Calculated properties

Q: What does r²SCAN give for a single antimony impurity atom in Zr4CN3 [R-3m, No. 166]?
A: The Sb solution enthalpy is 4.17 eV, the solution enthalpy ΔH_sol of Sb at the solid solubility limit is 4.17 eV and the ΔV_rel(Sb) is 5.2 Å^3.

Task: estimate the HSE06 result for Cu2Ga2SeS3 [C2].
Answer: calculated minimum direct band gap 1.93 eV and calculated E_gap with SO coupling 1.93 eV
When CuGaS1.5Se0.5 (alloy, I-42d) is measured, the optical gap is 2.14 eV (temperature not clearly stated, probably 77 K, absorption) and the band gap is 2.29 eV (experimental value quoted from Samanta).

Q: What does r²SCAN give for MgHgSeS [R3m, No. 160]?
A: The mean atomic volume is 26.0 Å³/atom.

Q: What does HSE06 give for Cu2BeGeS4 [I-4]?
A: The formation energy from the elements is -0.64 eV atom⁻¹.

Q: What does r2SCAN+rVV10 give for Ag8Hg16In7TcSe32 [P1, No. 1] (remark: the magnetic order is undecided)?
A: The maximum on-site magnetic moment is 2.43 Bohr magnetons, the spontaneous magnetization is 0.00 T, the magnitude of the spin polarization at the Fermi level is 0.00 % and the energy of the lowest non-ferromagnetic order relative to the ferromagnetic state is -2 meV per magnetic atom.

Q: What does GGA-PBEsol give for Tb2Os2Ge2B [C2/m, No. 12] (remark: 4f moments left out)?
A: The magnetic moment is 0.00 μB/atom.

Q: What does r²SCAN give for MgZn2As2 [P-3m1, No. 164]?
A: The B0 is 70 GPa.

Q: What does r2SCAN+U give for ferrous titanate [Cc, No. 9]?
A: The maximum on-site magnetic moment is 3.40 Bohr magnetons, the spontaneous magnetization is 0.00 T and the energy of the lowest non-ferromagnetic order relative to the ferromagnetic state is -22 meV per magnetic atom.
Experimentally, FeTiO3 (ilmenite, R-3) has an ordered moment of 4 μB (for Fe).

Task: estimate the r²SCAN result for SrPd2Al [Pnma, No. 62].
Answer: density 6.71 g/cc, energy above the convex hull of competing phases 72 meV per atom, atomisation energy per atom 4.12 eV atom⁻¹ and DOS at EF 0.43 per eV per atom

Q: What does r²SCAN give for the (101) surface of Ba2BiF2 [I4/mmm, No. 139]?
A: The electron work function is 3.18 eV.

Task: estimate the HSE06 result for Na2LiAlP2 [Cmce, No. 64].
Answer: calculated minimum direct band gap 2.66 eV

Q: What does r2SCAN+rVV10 give for BaIBr [Pnma]?
A: The mean atomic volume is 36.9 Å³/atom.